## C7H5FO2 [P21, #4]
HSE06+D3 results
theoretical smallest direct gap: 3.329 eV

## rock-salt RbF [Fm-3m], +2% uniaxial strain along [110]
HSEsol results
theoretical smallest direct gap: 7.707 eV
measured: unstrained RbF (Fm-3m): band gap = 10.3 eV

## Ba3GeS4 [P4/mmm, #123], fixed Ba3SnS4 cell
DD-PBE0 results
theoretical smallest direct gap: 1.999 eV

## Ga5As2P3 [I-4m2]
rSCAN results
theoretical smallest direct gap: 1.631 eV
measured: GaP0.6As0.4 (alloy, F-43m): smallest direct gap = 2.16 eV (polycrystal, 1e+17 carriers per cm³, 300 K, electroreflectance)

## SiBr3 [R-3, #148], fixed SiI3 cell
DD-r2SCANH results
theoretical smallest direct gap: 7.478 eV

## CsKIn2F6 [R3, #146]
RS-DDH results
theoretical smallest direct gap: 5.780 eV

## alpha-Bi2Se3, uniaxial [1-100] strain of +1.5%
revM11 results
theoretical smallest direct gap: 5.317 eV
measured: Bi2Se3 (layered, ambient-pressure phase, R-3m): band gap = 0.16 eV (optical)

## Ta2O5 [Pmmn], +1% uniaxial strain along [100], other dimensions held
EV93 results
theoretical smallest direct gap: 3.021 eV
measured: unstrained Ta2O5 (Amm2): band gap = 4.0 eV (powder, diffuse reflectance)

## Pb7Se6Te [C2/m, #12]
LAK results
theoretical smallest direct gap: 1.022 eV

## ZrSiO4 [I41/amd]
TASK results
theoretical smallest direct gap: 6.177 eV

## SnPSe [Pnna, #52], under biaxial strain of -3% in the (001) plane
TM results
theoretical smallest direct gap: 1.783 eV

## Ag2Cu2AlInGa2Se4Te4 [C2]
GLLB-SC results
theoretical smallest direct gap: 0.878 eV

## RbBaP [F-43m], on the lattice of KBaP
RS-DDH results
theoretical smallest direct gap: 2.036 eV
median energy of the optical transitions: 4.542 eV

## Ba2ScBiSn2O9 [Cmmm, #65]
r2SCAN meta-GGA results
theoretical smallest direct gap: 2.781 eV

## Ca2NiN2 [C2/m, #12], under uniaxial strain of +1% in the [010] direction, other dimensions fixed
HSE06 hybrid DFT results
remark: doubtful
theoretical smallest direct gap: 0.678 eV

## Rb2ZrClBr5 [I4mm, #107]
vdW-DF results
theoretical smallest direct gap: 2.626 eV

## C8H12 [C2/c]
DFT-LDA results
theoretical smallest direct gap: 5.641 eV

## Sr3Sc4O9 [R3, #146], fixed Sr3Lu4O9 cell
HSE06 hybrid DFT results
theoretical smallest direct gap: 5.017 eV

## CdSiN2 [I-42d, #122], under biaxial strain of +1.2% in the (001) plane
HLE17 results
theoretical smallest direct gap: 2.758 eV

## N [P63/mmc, #194], under biaxial strain of -1% in the (0001) plane
TASK results
theoretical smallest direct gap: 8.447 eV
measured: N2 (Pa-3): optical gap = 8.5 eV (film, 6 K, VUV absorption)

## GeAsSe [Pnna, #52]
HSE06+D3(BJ) results
theoretical smallest direct gap: 2.479 eV

## PbSn2Te3 [P-3m1, #164]
DFT (PBEsol) results
remark: doubtful: the gap is so narrow that the bands may be crossed or inverted
theoretical smallest direct gap: 0.104 eV

## Ba2BiBr [R-3m, #166], fixed Ba2BiI cell
WC results
theoretical smallest direct gap: 0.962 eV

## C9H8BrNTe [P-1, #2]
CAM-B3LYP results
theoretical smallest direct gap: 4.434 eV